Computed values

r2SCAN predicts that cubic CaSiO3 perovskite [Pm-3m] (-1% uniaxial strain along [001]) has a minimum optical phonon frequency ω_min at the Γ point (imaginary modes negative) of 233.9 cm⁻¹, a mean high-frequency relative permittivity of 3.547, an isotropically averaged refractive index n(λ → ∞) of 1.883 and a birefringence (ne − no) of -0.005. Experiment gives unstrained CaSiO3 (phase not stated) a refractive index of 1.62. Experiment gives unstrained CaSiO3 (wollastonite, P-1) a size of the birefringence of 0.014 (at 589 nm, gamma minus alpha).

LDA gives Ba3As2 [P-3m1] a mean atomic volume of 35.6 Å^3/atom.

PBEsol gives ordered GaP0.5Sb0.5 [C2/m] a mean atomic volume of 19.7 Å^3/atom.

HSE06 predicts that ordered Zn0.25Hg0.75S0.5Se0.5 [C2] has a mean atomic volume of 26.0 Å^3/atom.

PBEsol gives Pb5Se3Te2 [Immm] (at 4 GPa) a minimum optical phonon frequency ω_min at the Γ point (imaginary modes negative) of 22.22 cm⁻¹.

PBEsol gives Hf5Au [Cmmm] a mean atomic volume of 20.4 Å^3/atom.

PBEsol gives Cu2In4SbPSe4 [C222] a mean atomic volume of 25.9 Å^3/atom.

MS2 gives TaVSi2Sb2 [P4mm] (remark: doubtful: it includes the strain energy of another functional's geometry) a heat of formation of -0.30 eV/atom.

mBJ gives Ba2HfSe4 [I4/mmm] (ε_biax = +1% in the (001) plane) a calculated lowest direct bandgap of 1.280 eV.

vdW-DF2 gives ordered Rb0.5Li0.5Br [Immm] (+1.5% uniaxial strain parallel to [100]) a mean atomic volume of 33.1 Å^3/atom. In experiments on unstrained Rb0.5Li0.5Br (Cmcm), the volume is 31.56 Å³/atom (diffraction).

PBEsol predicts that RuSn2 [I4/mcm] has a mean atomic volume of 19.2 Å^3/atom. Experiment gives it a volume of 19.37 Å³/atom (diffraction).

HSE06 gives Mg3Y6Al2In [Immm] a polycrystalline longitudinal elastic wave velocity vl of 5.077 km s⁻¹, an isotropic aggregate VS of 3.049 km s⁻¹ and a Debye temperature ΘD from the average sound velocity of 341.6 K.

PBEsol gives Mg6AlSn [P4/mmm] a mean atomic volume of 21.3 Å^3/atom.

PET-OMat-S+D3(BJ) (machine-learned potential) predicts that CdHg2S2Se [C2] (remark: without LO-TO splitting) has a highest optical phonon frequency at Γ of 318 cm⁻¹.

HSE06 predicts that YRhCuZn [F-43m] has an elastic constant C44 of 4.24 GPa, a VRH Poisson's ratio of 0.480, a polycrystalline longitudinal elastic wave velocity vl of 3.737 km s⁻¹, an isotropic aggregate VS of 0.732 km s⁻¹ and a Debye temperature ΘD from the average sound velocity of 97.02 K.

PBEsol gives RbK3Zn2As2H2 [Pm] (-3.6% uniaxial strain along [001], other dimensions held) a strain energy Es of 2.757 meV/atom and a uniaxial stress (+ tensile, − compressive) of -0.959 GPa.